Formula	Symmetry	System	Theory	Remark	Result	lab value
CrAs2	Pnn2	neutral Cu interstitial, 36-atom cell	SCAN+rVV10	doubtful	total magnetic moment per cell 0.447 μB; maximum atom-resolved spin moment 2.624 μB	-
ScAu2Al	Fm-3m	(110) surface, 11.5 Å film	DFT (PBEsol)	-	vacuum work function 4.1 eV	-
BaCu (11-20) surface	R-3m	8.7 Å film	hybrid DFT (HSE06)	-	vacuum work function 2.5 eV	BaCu (P63/mmc): work function = 2.5 eV
Sr2InSn	Fm-3m	-	DFT (r2SCAN)	-	DOS within ~0.2 eV of E_F 0.635 states/eV per atom; average v_F 6.639 10⁵ m/s	-
MnCoSb	Fm-3m	-	DFT (PBEsol)	-	DOS within ~0.4 eV of E_F 0.455 states/eV per atom; spin polarization near E_F 15.97 %; maximum atom-resolved spin moment 3.521 μB	-
CaMgIn	Pnma	neutral Mg vacancy (VMg), 24-atom cell, from the pure elements	DFT (r2SCAN)	-	formation enthalpy 1.3 eV	-
Ba3Zn2Sn2	C2/m	Hg at the Zn position (HgZn), 1 in 8	DFT (PBEsol)	-	substitutional energy -0.7 eV	-
CrAl2	I41/amd	-	HISS	-	magnetic moment per atom 1.2 Bohr magnetons per atom	-
Sr2MgNiIn6	P-3m1	-	SevenNet-0 (machine-learned potential)	-	single-crystal elastic constant C44 11.00 GPa; VRH Poisson's ratio 0.367; polycrystalline longitudinal sound velocity 3.026 km s⁻¹; S-wave velocity of the polycrystalline material 1.387 km s⁻¹; Debye temperature (elastic) 156.2 K	-
Hf4AuGeN2	P-6m2	neutral Au vacancy (VAu), 32-atom cell, from the pure elements	OFR2	doubtful: it includes the strain energy of another functional's geometry	formation enthalpy 2.5 eV	-
PuTe2	P4/nmm	neutral Pu vacancy (VPu), 24-atom cell, Te-rich	rVV10	doubtful: it includes the strain energy of another functional's geometry	formation enthalpy 0.5 eV	-
CaLa2Pd2	P4/mbm	neutral Ca interstitial, 30-atom cell	hybrid DFT (HSE06)	-	DOS within ~0.4 eV of E_F 0.704 states/eV per atom	-
FePt3 (100) surface	I4/mmm	5.8 Å film	PBEsol+DMFT	-	maximum dynamically screened moment of a d shell in the paramagnetic state 2.987 μB; largest instantaneous d-shell moment m_inst 3.112 μB	-
Zn3In	-	(001) film, about 8 Å thick, with Cd for the outermost In	DFT-LDA	doubtful	DOS within ~0.2 eV of E_F 0.394 states/eV per atom	-
Hf3FeRh2	P4/mmm	-	PET-OMat-S (machine-learned potential)	-	G_VRH 56.94 GPa; aggregate Young's modulus Y (VRH) 154.0 GPa; single-crystal elastic constant C11 242.9 GPa; single-crystal elastic constant C12 125.1 GPa; single-crystal elastic constant C13 140.2 GPa; single-crystal elastic constant C33 269.2 GPa	-
Ta2WMoC4	P3m1	(11-20) surface, 4.4 Å film	SG4	-	vacuum work function 4.1 eV	-
BeZn2SeTe2 (11-20) surface	P3m1	4.1 Å film	DFT (r2SCAN)	-	theoretical band gap 3.2 eV	-
GaBiTe2	R-3m	-	PET-MAD-S 1.6 (machine-learned potential)	-	E_f -0.2 eV atom⁻¹	-
AuCuSeS3	P21/m	(001) surface, 22.9 Å film	MS0	-	EA 4.3 eV	-
1T-ZrTe2	P-3m1	Pd at the Zr position (PdZr), 1 in 9	hybrid DFT (HSE06)	-	DOS within ~0.4 eV of E_F 0.223 states/eV per atom	-
Pt2Ni (001) surface	I4_1/amd	11.4 Å film	vdW-DF-C09	-	DOS within ~0.2 eV of E_F 1.629 states/eV per atom; spin polarization near E_F -49.89 %; maximum atom-resolved spin moment 0.835 μB	-
CuCo2As2O8	P-1	Ge substituting for As, 1 in 8	DFT (r2SCAN)	-	substitutional energy -0.4 eV	-
Ba2AuCu	Fm-3m	(110) surface, 5.5 Å film	hybrid DFT (HSE06)	-	theoretical band gap 0.0 eV	-
CuSn2	Pnma	(100) surface, 10.7 Å film	hybrid DFT (HSE06)	-	vacuum work function 4.4 eV	-
Co3Si	Fm-3m	Al at the Si position (AlSi), 1 in 8	DFT (PBEsol)	-	substitutional energy 0.1 eV	-
KIn2ClBr2 (110) surface	I4/mmm	9.6 Å film	HLE16	-	EA 2.5 eV	-
ScI3	R-3	sheet, 4 layers	HSE06+D3	-	EA 3.7 eV	-
SrPd4Bi2	I4/mcm	neutral Pd on the Bi site (PdBi), 28-atom cell	hybrid DFT (HSE06)	-	DOS within ~0.4 eV of E_F 0.392 states/eV per atom	-
HfZr2TiSi4O16	P-4m2	-	DFT (PBEsol)	-	volume 11 Å^3/atom	-
Ca2RuRhO6	C2/m	-	WC	-	magnetic moment per atom 0.0 Bohr magnetons per atom	-
Ti2Co2Cu2GaIn	P-4m2	-	PET-OMat-S (machine-learned potential)	-	volume 14 Å^3/atom	-
KMnF3	I4/mcm	-	LDA+U	-	maximum atom-resolved spin moment 4.178 μB	KMnF3 (Pnma): ordered moment = 4.8 μB (for Mn, give or take 0.2, at 10 K, by neutron diffraction, on a powder)